Measurements on PdSe2 (Pbca) at ambient pressure find a volume of 21.20 Å³/atom (diffraction). DFT (PBEsol) gives pyrite-type palladium diselenide (under 6 GPa pressure) a cell volume per atom of 18 A^3/atom. DFT-LDA predicts that Fe₄CoAl₅ (P4/mmm) has a cell volume per atom of 11 A^3/atom. SG4 predicts that Ti6CuTe2 (P-62m) has a cell volume per atom of 17 A^3/atom. DFT (PBEsol) predicts that La₄SnPTe₂ (P2/m) has a cell volume per atom of 32 A^3/atom. Stillinger-Weber (force field) predicts that Cd₂Zn₂Se₃Te (C2) (+0.5% biaxial strain parallel to (001)) has a cell volume per atom of 27 A^3/atom. DFT (PBEsol) gives HgInPTe (R3m) a cell volume per atom of 30 A^3/atom. DFT (PBEsol) gives Bi₁₂HfO₂₀ (I23) a cell volume per atom of 16 A^3/atom. Measurements on unstrained CaZrO3 (Pnma) find a volume of 12.87 Å³/atom (diffraction). DFT (PBEsol) gives orthorhombic calcium zirconium oxide (Pnma) ([010] axis strained uniaxially by -0.8%) a cell volume per atom of 13 A^3/atom. r2SCAN+D3(BJ) gives C14H12N2S4 (P-1) (at 8 GPa) a cell volume per atom of 9 A^3/atom. r2SCAN meta-GGA predicts that HfAu₅Zn₄ (P4/mmm) (+1% biaxial strain parallel to (001)) has a cell volume per atom of 16 A^3/atom. r2SCAN+SOC gives SrMoS3 (Pm-3m) (at 6 GPa) a cell volume per atom of 20 A^3/atom. PET-OMat-S (machine-learned potential) predicts that AgSn₅Sb₄ (I4/mmm) has a cell volume per atom of 29 A^3/atom. r2SCAN meta-GGA gives SrCa₃Ru₂Ga₂ (Cm) a cell volume per atom of 30 A^3/atom. r2SCAN meta-GGA gives AuAs₃O₆ (P2/m) a cell volume per atom of 13 A^3/atom. DFT (PBEsol) gives TaRu₃ (Pmm2) a cell volume per atom of 14 A^3/atom. r2SCAN+rVV10 predicts that In2CaF4 (I4/mmm) has a cell volume per atom of 17 A^3/atom. HSE06+D3 predicts that N (nitrogen) (C2/c) (under 2 GPa pressure) has a cell volume per atom of 17 A^3/atom. r2SCAN meta-GGA gives ScAgZnAl (F-43m) a cell volume per atom of 17 A^3/atom. DFT (PBEsol) predicts that ErAlB₂O₆ (R-3) has a cell volume per atom of 10 A^3/atom. HISS gives Ta₇Ru (I4/mmm) a cell volume per atom of 17 A^3/atom. In experiments on InP (F-43m), the volume is 25.41 Å³/atom (diffraction). HSEsol gives NaCl-type indium(III) phosphide a cell volume per atom of 20 A^3/atom. r2SCAN meta-GGA predicts that Pb7Se3Te4 (R3m) has a cell volume per atom of 32 A^3/atom. DFT-LDA predicts that CsBiSSe (R3m) (+1.6% biaxial strain parallel to (0001)) has a cell volume per atom of 31 A^3/atom. DFT (PBEsol) gives TiAg₆Al₅ (Cmmm) (+0.5% biaxial strain parallel to (001)) a cell volume per atom of 16 A^3/atom. rev-vdW-DF2 gives MgSe (magnesium selenide) (R-3m) a cell volume per atom of 29 A^3/atom. EAM (force field) predicts that CuPdAu7 (P-31c) has a cell volume per atom of 16 A^3/atom. HSE06 hybrid DFT predicts that Na₂PtS₂ (Immm) ([010] axis strained uniaxially by -0.8%) has a cell volume per atom of 20 A^3/atom. r2SCAN+D3(BJ) gives Mo₃Se₄Te₂ (P3m1) a cell volume per atom of 23 A^3/atom. rVV10 predicts that C₂H₆S₆ (P2₁/c) has a cell volume per atom of 16 A^3/atom. Stillinger-Weber (force field) predicts that HgZn₃S₄ (P3m1) (+2% biaxial strain parallel to (0001)) has a cell volume per atom of 21 A^3/atom. r2SCAN-L predicts that Mg₂CuScS₄ (I-42m) has a cell volume per atom of 22 A^3/atom. TPSS gives AgIn (Pm-3m) a cell volume per atom of 21 A^3/atom.